First-principles data

With an optimally tuned hybrid (PBE-based), we obtain for MgAl2GeN4 (I-42m) a tuned short-range Hartree–Fock exchange fraction of 25.5 % and a Wannier function spread (tuning orbital) of 1.33 Å².

In experiments on YAlO3 (P63/mmc), the volume is 12.34 Å³/atom (diffraction). With HSE06, we obtain for yttrium orthoaluminate (P6₃cm, hexagonal) a volume of 11.6 Å3/atom.

With HSE06, we obtain for Tl₂Te₃O₇ (P1̄, triclinic) a calculated Eg^dir of 3.77 eV and a calculated E_gap with SO coupling of 3.57 eV.

With r²SCAN, we obtain for CdSiN₂ (Pmc2₁, orthorhombic) a magnetic moment per atom of 0.00 μ_B/atom.

With r2SCAN+rVV10, we obtain for the (10-14) surface of Ba3Bi2MgO9 (P63/mmc) a surface energy per unit area of 1.16 J/m^2.

With r2SCAN, against HSE06's band edges, we obtain for F in an interstitial position in wurtzite gallium nitride a donor ionization energy of 2.62 eV, an acceptor charge transition level referenced to the VBM of 0.57 eV and a min(ET − EV, EC − ET) for the deepest defect level of 0.57 eV.

As measured, InVO4 (Cmcm) has a volume of 13.53 Å³/atom (diffraction). Calculations on CrVO4-type indium vanadate with r²SCAN yield a volume of 13.6 Å3/atom.

With r2SCAN+U, we obtain for CrMoF₆ (R3̄, rhombohedral) an incompressibility of 32 GPa.

Calculations on Ag5Cd8 (I-43m) with r²SCAN yield a ρ_calc of 9.51 g/cm³, a signed distance to the hull of all other phases (positive above) of -6 meV per atom, a cohesive energy of 1.83 eV atom⁻¹ and a N(EF) of 0.14 per eV per atom.

With r²SCAN, we obtain for Ba5Pd6 (Cmmm) a ρ_calc of 6.83 g/cm³, a signed distance to the hull of all other phases (positive above) of 38 meV per atom, a cohesive energy of 3.73 eV atom⁻¹ and a N(EF) of 0.17 per eV per atom.

Calculations on Ag8InGa7Se8S8 (P1) with r2SCANh yield a volume of 23.4 Å3/atom.

Calculations on the (110) face of lithium aluminum disulfide (Pna2₁, orthorhombic) with r2SCAN+rVV10 (remark: may be polar) yield a surface energy per unit area of 0.82 J/m^2.

With r2SCAN0, we obtain for Ag₈Bi₇NbF₃₂ (I4/mmm, tetragonal) (remark: the magnetic order is undecided) a magnetic moment per atom of 0.04 μ_B/atom.

With r2SCAN+U+rVV10, we obtain for the (110) face of La₄PtO₈ (C2/m, monoclinic) (remark: the crystal distorts in a learned potential) an ionization energy (IE) calculated with a semilocal XC functional of 3.41 eV and an electron affinity (semilocal DFT) of 1.08 eV.

Calculations on L21 Fe₂MnSi with r²SCAN yield an energy of the FM state above the lowest magnetic order (collinear or noncollinear) of 50 meV per magnetic atom.

With r²SCAN, we obtain for the (11-22) surface of LaAu2 (P6/mmm) an electron work function of 3.23 eV.

Calculations on Zr₃InN (Cmcm, orthorhombic) with LDA yield a ρ_calc of 7.58 g/cm³, a signed distance to the hull of all other phases (positive above) of -29 meV per atom and a N(EF) of 0.59 per eV per atom.

Calculations on the (001) face of Fe₅Co₆Al (Immm, orthorhombic) with r²SCAN yield a surface energy per unit area of 2.56 J/m^2.

With r²SCAN, we obtain for Sc₁₀Ga₃Te₃ (P6̄2m, hexagonal) a formation energy per atom of -0.81 eV atom⁻¹.

With HSE06, we obtain for CdAlBiTe (R3m, rhombohedral) a calculated Eg^dir of 0.58 eV, a ρ_calc of 5.90 g/cm³ and a signed distance to the hull of all other phases (positive above) of 4 meV per atom.

With HSE06, we obtain for lead(II) phosphate (C2/c, monoclinic) a calculated band gap of 4.91 eV.

Experiment gives YN (Fm-3m) a smallest direct gap of 1.45 eV (powder, optical absorption edge). With HSE06, we obtain for rock-salt YN (Fm-3m) a calculated Eg^dir of 1.56 eV.

Calculations on Sc₅MgAl₄ (P4/mmm, tetragonal) with r²SCAN yield a volume of 19.9 Å3/atom.

With the study of adsorption in HSE06 (starting from r2SCAN's structures), we obtain for the (100) face of polydymite (trinickel tetrasulfide) a HSE06 adsorption energy of H of -0.56 eV, a HSE06 adsorption energy of CO of -0.015 eV and a HSE06-calculated ΔE_H* − ΔE_CO* of -0.54 eV.

Calculations on Na₂Ir₂O₇ (Imma, orthorhombic) with r²SCAN yield a volume of 12.1 Å3/atom.

Measurements on BP (F-43m) find a shear modulus of 157 GPa (polycrystal, derived from nanoindentation modulus and X-ray bulk modulus) and a Young's modulus of 362 GPa (polycrystal, nanoindentation). With r²SCAN, we obtain for wurtzite boron phosphide a G-modulus of 174 GPa and a modulus of elasticity of 389 GPa.

Calculations on the (101̄3) face of Ta₂Mo₃Si (P6₃/mmc, hexagonal) with r2SCAN+rVV10 yield a surface energy per unit area of 3.19 J/m^2.

Calculations on ZnInGeAs₃ (I4̄2d, tetragonal) with r²SCAN yield a volume of 24.4 Å3/atom.

With r2SCAN+rVV10, we obtain for ordered In₀.₇₅Al₀.₂₅As (I4̄2m, tetragonal) an incompressibility of 64 GPa.

Calculations on Cs₂CaH₄ (I4/mmm, tetragonal) with HSE06 yield a calculated Eg^dir of 4.08 eV.

With r²SCAN, we obtain for the (100) face of ZrRh₃B (Pm3̄m, cubic) a surface energy per unit area of 2.19 J/m^2.

Calculations on RaZrO₃ (Pm3̄m, cubic) with HSE06 yield a calculated band gap of 4.69 eV.